ordered Sn0.75Ge0.25Te (Pmmm, No. 47)
functional: PBEsol
volume per atom: 29.6 Å³/atom

V9O17 (P-1), +0.75% biaxial strain in the (001) plane
functional: SevenNet-l3i5 (machine-learned potential)
volume per atom: 10.6 Å³/atom
expt.: unstrained V9O17 (P-1): volume 9.96 Å³/atom (diffraction)

Ni2AuCuIn2 (P-6m2)
functional: PET-OMat-S (machine-learned potential)
volume per atom: 16.1 Å³/atom

intermetallic Hf5Os4Co (P4/mmm, No. 123), +1.5% (001) biaxial strain
functional: SevenNet-l3i5 (machine-learned potential)
volume per atom: 17.2 Å³/atom

YCr2AlO6 (R3), R3 order with 100% unlike pairs
functional: PBEsol
volume per atom: 10.2 Å³/atom

α-WB (I4_1/amd, No. 141), +3% uniaxial deformation along [100]
functional: PBEsol
volume per atom: 10.4 Å³/atom
expt.: unstrained WB (I41/amd): volume 10.27 Å³/atom (diffraction)

intermetallic ZnCuAg3 (Cm, No. 8)
functional: PBEsol
volume per atom: 15.1 Å³/atom

Nb2MnFeIr2Al2 (P-4m2, No. 115), -0.75% (001) biaxial strain
functional: r2SCAN
volume per atom: 14.1 Å³/atom

intermetallic PtAg3 (I4/mmm, No. 139)
functional: r2SCAN+SOC
volume per atom: 16.6 Å³/atom

Mg2Pt9Ni (P4/mmm)
functional: PET-OMat-S (machine-learned potential)
volume per atom: 15.2 Å³/atom

Sc5Sb4S (Immm), -1.6% uniaxial strain along [010]
functional: r2SCAN
volume per atom: 23.7 Å³/atom

IrNi6 (R-3m)
functional: r2SCAN
volume per atom: 11.4 Å³/atom

Au4TeO5 (I4mm, No. 107)
functional: PBEsol
volume per atom: 15.1 Å³/atom

yttrium silver sulfide YAgS2 (C2/m, No. 12)
functional: PET-OMAD-S (machine-learned potential)
volume per atom: 22.4 Å³/atom

Sr3Y2Cu2O5Se2 (I4/mmm)
functional: SevenNet-l3i5 (machine-learned potential)
volume per atom: 18.2 Å³/atom

orthorhombic tridymite (SiO2) (C2221)
functional: MS-B86bl
volume per atom: 16.0 Å³/atom
expt.: volume 15.08 Å³/atom (diffraction)